DFT results

At the r2SCAN meta-GGA level, K2GeSi6O15 (Cc) shows a V/N of 13.3 A^3/atom. Experimentally, it has a volume of 13.29 Å³/atom (diffraction).
According to r²SCAN+U, Mn2Ge3O8 (P4332, no. 212) has a V/N of 11.3 A^3/atom.
According to r²SCAN+rVV10, Zn2CdS3 (Cc, no. 9) has a V/N of 21.1 A^3/atom.
At the HSE06 hybrid DFT level, TiGe2O6 (P42/mnm, no. 136) shows a V/N of 9.6 A^3/atom.
At the r2SCAN meta-GGA level, thiospinel copper cobalt sulfide shows a V/N of 15.0 A^3/atom. As measured, it has a volume of 15.14 Å³/atom (diffraction).
At the r2SCAN meta-GGA level, Ti2PtN (Cmcm) shows a V/N of 12.6 A^3/atom.
According to r2SCAN meta-GGA, Ru4U2Y3 (C2/m, no. 12) has a V/N of 22.1 A^3/atom.
At the r²SCAN+rVV10 level, ZnScGaO4 (R3m) shows a V/N of 11.2 A^3/atom.
At the r2SCAN meta-GGA level, Sr5W3O14 (Aea2) shows a V/N of 14.3 A^3/atom.
At the r2SCAN meta-GGA level, Er2Be2GeO7 (P-421m) shows a V/N of 10.6 A^3/atom. In experiments on it, the volume is 10.86 Å³/atom (diffraction).
At the r²SCAN+rVV10 level, epsilon-Ti2N (P42/mnm) shows a V/N of 12.2 A^3/atom. As measured, it has a volume of 12.37 Å³/atom (diffraction).
According to r2SCAN meta-GGA, chalcopyrite SnBeAs2 has a V/N of 22.2 A^3/atom.
According to r²SCAN+rVV10, BaB2Se6 (Cmce, no. 64) has a V/N of 24.8 A^3/atom. As measured, it has a volume of 24.85 Å³/atom (diffraction).
At the r2SCAN meta-GGA level, Ga2Pd (Fm-3m, no. 225) shows a V/N of 17.3 A^3/atom.
According to HSE06 hybrid DFT, Zn2SiTe4 (I-42m, no. 121) has a V/N of 30.9 A^3/atom.
At the r²SCAN+U level, V2NaO4 (C2/c, no. 15) shows a V/N of 11.9 A^3/atom. Experimentally, it has a volume of 11.58 Å³/atom (293 K, diffraction).
At the HSE06 hybrid DFT level, MgBaO2 (P3121, no. 152) shows a V/N of 16.9 A^3/atom.
According to r²SCAN+rVV10, SnZnCu2Te2Se2 (P1, no. 1) has a V/N of 25.4 A^3/atom.
According to r2SCAN meta-GGA, Al2GaMn (I4/mmm, no. 139) has a V/N of 14.6 A^3/atom.
At the HSE06+D3 level, HfGeTe4 (Cmc21, no. 36) shows a V/N of 27.2 A^3/atom. When it is measured, the volume is 29.03 Å³/atom (290 K, diffraction).
At the r²SCAN+D4 level, BiLaO2I2 (Pmma, no. 51) shows a V/N of 25.9 A^3/atom.
At the r²SCAN+D4 level, Bi4Te2Se (P-3m1) shows a V/N of 38.8 A^3/atom.
According to r²SCAN+rVV10, Bi2OF4 (C2/c) has a V/N of 13.7 A^3/atom.
At the HSE06 hybrid DFT level, La2ZrO5 (Pnma) shows a V/N of 16.4 A^3/atom.
According to r2SCAN meta-GGA, SnFeCo2 (Pmn21, no. 31) has a V/N of 13.6 A^3/atom.
At the r2SCAN meta-GGA level, LaMg2P2 (P-3m1) shows a V/N of 22.2 A^3/atom.
At the r²SCAN+rVV10 level, HfH2S (P-3m1, no. 164) shows a V/N of 11.9 A^3/atom.
At the r2SCAN meta-GGA level, InCdAgPo3 (Cm, no. 8) shows a V/N of 37.8 A^3/atom.
At the r2SCAN meta-GGA level, Ti2CaO4 (Cmcm, no. 63) shows a V/N of 10.7 A^3/atom. As measured, it has a volume of 10.87 Å³/atom (diffraction).
At the r2SCAN meta-GGA level, kagome Sn2Fe3 (R-3m, no. 166) shows a V/N of 16.4 A^3/atom.
At the r²SCAN+U level, Ca8Fe5Al3O20 (P1) shows a V/N of 11.9 A^3/atom.
At the r²SCAN+U level, Sn3Ni3Li4Sb2O16 (Cm, no. 8) shows a V/N of 11.0 A^3/atom.